At the HSE06+D3(BJ) level, C4H7I2NS2 (Cc, No. 9) (at 5 GPa) shows a computed bandgap energy of 3.3 eV.
According to BLYP, intermetallic MoWCo4Ni2 (Cmmm, No. 65) (+1.2% biaxial strain in the (010) plane) has a computed bandgap energy of 0.0 eV.
According to SOGGA, Ti2Ta2CoAl7 (Imm2) has a computed bandgap energy of 0.0 eV.
According to DFT-PBEsol, TiCoPtAl (P4222) has a computed bandgap energy of 0.0 eV.
At the HSE03 level, Ni2Te (Cmcm) shows a computed bandgap energy of 0.0 eV.
At the DFT-r2SCAN level, Al2S3 (aluminum sulfide) (Cm, No. 8) shows a computed bandgap energy of 2.3 eV. In the lab, Al2S3 (α, P61) shows a band gap of 4.1 eV (300 K).
At the DFT-PBEsol level, SrSb4O6Br2 (I4/mmm, No. 139) (-1.5% biaxial strain in the (001) plane) shows a computed bandgap energy of 0.0 eV.
According to DFT-PBEsol, MgMoN2 (P63/mmc) (+1.5% biaxial strain in the (0001) plane) has a computed bandgap energy of 0.5 eV.
At the PBE0 level, paraelectric Al2BaO4 (-1.2% biaxial strain in the (0001) plane) shows a computed bandgap energy of 6.5 eV. In experiments on unstrained Al2BaO4 (P63), the band gap is 5.8 eV (approximate).
According to MN15-L, intermetallic FeAl (Pm-3m, No. 221) (+1.5% shear strain between [001] and [110]) has a computed bandgap energy of 0.0 eV. Experiment gives unstrained FeAl (Pm-3m) a band gap of 0 eV (metallic, no gap).
At the DFT-HSE06 level, RaO (radium oxide) (P6_3mc, No. 186) shows a computed bandgap energy of 2.4 eV.
According to DFT-HSE06, Rb5AgAs2 (rubidium silver arsenide) (R-3m, No. 166) has a computed bandgap energy of 1.0 eV.
According to DFT-HSE06, Hf3B2N (P-3m1) (-1.2% uniaxial strain along [0001]) has a computed bandgap energy of 0.0 eV.
According to DFT-r2SCAN, In4Al3P5As2 (R3m) (+2% uniaxial strain along [11-20]) has a computed bandgap energy of 1.3 eV.
At the B3PW91 level, CuBiO2 (copper bismuth oxide) (Pma2, No. 28) (at 10 GPa) (remark: doubtful) shows a computed bandgap energy of 1.2 eV.
According to GLLB-SC, R-Nb2O5 (C2/m) has a computed bandgap energy of 4.7 eV. When Nb2O5 (phase not stated) is measured, the band gap is 3.4 eV (approximate).
According to optPBE-vdW, AlTi4N3 MAX phase (+2% biaxial strain in the (10-10) plane) has a computed bandgap energy of 0.0 eV. Experiment gives unstrained AlTi4N3 (P63/mmc) a band gap of 0 eV (a metal, no gap).
At the PBEsol+DMFT level, intermetallic Fe3Cu4 (R3, No. 146) (+1.5% biaxial strain in the (10-10) plane) shows a computed bandgap energy of 0.0 eV.
According to DFT-PBEsol, intermetallic Ru4Pd4Ni (I4/mmm, No. 139) (+3% uniaxial strain along [001], other dimensions held) has a computed bandgap energy of 0.0 eV.
At the DFT-r2SCAN level, PbSnSe2 (lead tin selenide) (P2_1/m, No. 11) (on the lattice of PbSnS2) shows a computed bandgap energy of 0.2 eV.
According to PBEsol+DMFT, L12 Pd3Sn (Pm-3m) (-3% biaxial strain in the (111) plane) has a computed bandgap energy of 0.0 eV.
At the DFT-r2SCAN level, intermetallic AuPd4 (R-3m, No. 166) shows a computed bandgap energy of 0.0 eV.
According to MGGAC, RhNi2Cu5 (C2/m) has a computed bandgap energy of 0.0 eV.
At the DFT-HSE06 level, MgMo5S8 (magnesium molybdenum sulfide) (F-43m, No. 216) shows a computed bandgap energy of 0.9 eV.